Simulation summary

According to HSE06 hybrid DFT, orthorhombic MgTi$_{5}$O$_{11}$ [#62] has a calculated band gap of 4.22 eV.

At the DD-r2SCANH with spin-orbit coupling level, tetragonal MgCdS$_{2}$ [#115] shows a calculated band gap of 3.96 eV.

At the r2SCAN meta-GGA level, cubic RhIrIn$_{2}$ [#225] shows a calculated band gap of 0.00 eV.

At the HSE06 hybrid DFT level, monoclinic K$_{2}$Al$_{2}$Te$_{3}$S [#5] shows a calculated band gap of 3.38 eV.

According to HSEsol, orthorhombic LaLuO$_{3}$ has a calculated band gap of 6.38 eV. In experiments on it, the optical gap is 5.6 eV (at an unstated temperature, on a single crystal).

At the HSE06 hybrid DFT level, monoclinic GdMoO$_{5}$ [#14] shows a calculated band gap of 3.76 eV.

At the HSEsol level, tetragonal Ca$_{5}$Se$_{4}$S [#119] shows a calculated band gap of 3.37 eV.

At the HSE06+D3 level, Cd2TeSe [R3m] shows a calculated band gap of 1.11 eV.

According to r2SCAN meta-GGA, rhombohedral ScZr$_{4}$Te$_{8}$ [#166] has a calculated band gap of 0.00 eV.

At the r2SCAN meta-GGA level, GdFeO3-type LaTiO$_{3}$ shows a calculated band gap of 0.00 eV. In the lab, LaTiO3 (Pnma) shows a band gap of 0.2 eV (orthorhombic perovskite, Mott gap).

At the r2SCAN meta-GGA level, tetragonal Fe$_{5}$GaAl$_{4}$ [#123] shows a calculated band gap of 0.00 eV.

According to HSE06 hybrid DFT, orthorhombic Ba$_{2}$TeO$_{5}$ [#62] has a calculated band gap of 3.74 eV.

At the HSE06 hybrid DFT level, tetragonal Ag$_{2}$BeSiTe$_{4}$ [#121] shows a calculated band gap of 0.88 eV.

At the G0W0 with spin-orbit coupling level, trigonal Ti$_{2}$SnO$_{6}$ [#162] shows a calculated band gap of 3.65 eV.

According to an optimally tuned hybrid with spin-orbit coupling, monoclinic MgSbF$_{5}$ [#15] has a calculated band gap of 8.24 eV.

At the r2SCAN0 level, monoclinic CaGa$_{4}$O$_{7}$ [#15] shows a calculated band gap of 5.69 eV.

According to DD-RSH-CAM with spin-orbit coupling, monoclinic YMoN$_{3}$ [#15] has a calculated band gap of 3.26 eV.

At the HSE06 hybrid DFT level, cubic Ca$_{6}$MnO$_{8}$ [#225] shows a calculated band gap of 3.83 eV.

According to r2SCAN meta-GGA, tetragonal Mn$_{6}$RuRh [#123] has a calculated band gap of 0.00 eV.

At the HSE06 hybrid DFT level, orthorhombic Mg$_{2}$CdSe$_{3}$ [#36] shows a calculated band gap of 2.98 eV.

According to DD-r2SCANH with spin-orbit coupling, monoclinic Bi$_{4}$ZnO$_{9}$ [#13] has a calculated band gap of 2.68 eV.

At the G0W0 with spin-orbit coupling level, tetragonal Ag$_{2}$ZnSiTe$_{4}$ [#82] shows a calculated band gap of 1.51 eV.

According to DD-RSH-CAM with spin-orbit coupling, monoclinic LaCO [#12] has a calculated band gap of 5.41 eV.

According to HSE06+D3, orthorhombic ScSbS$_{3}$ [#62] has a calculated band gap of 2.04 eV.

At the HSE06 hybrid DFT level, tetragonal AgAlSnS$_{4}$ [#82] shows a calculated band gap of 2.82 eV.

At the HSE06 hybrid DFT level, monoclinic Ba$_{2}$Cu$_{2}$ZrS$_{5}$ [#12] shows a calculated band gap of 0.96 eV.

According to r2SCAN+rVV10, PbBi2O5 [Pnma] has a calculated band gap of 1.25 eV.

According to G0W0 with spin-orbit coupling, orthorhombic Y$_{3}$GaO$_{6}$ [#36] has a calculated band gap of 6.03 eV. Experimentally, it has a band gap of 5.49 eV (powder, UV-visible absorption).

According to HSEsol, orthorhombic Cs$_{2}$Te$_{3}$ [#36] has a calculated band gap of 1.17 eV.

According to HSE06 hybrid DFT, monoclinic Sr$_{4}$BiO$_{7}$ [#4] has a calculated band gap of 2.40 eV.

According to HSE06 hybrid DFT, rhombohedral In$_{4}$SnSe$_{8}$ [#160] has a calculated band gap of 0.45 eV.

At the HSE06 hybrid DFT level, rhombohedral Bi$_{3}$ScO$_{6}$ [#148] shows a calculated band gap of 3.46 eV.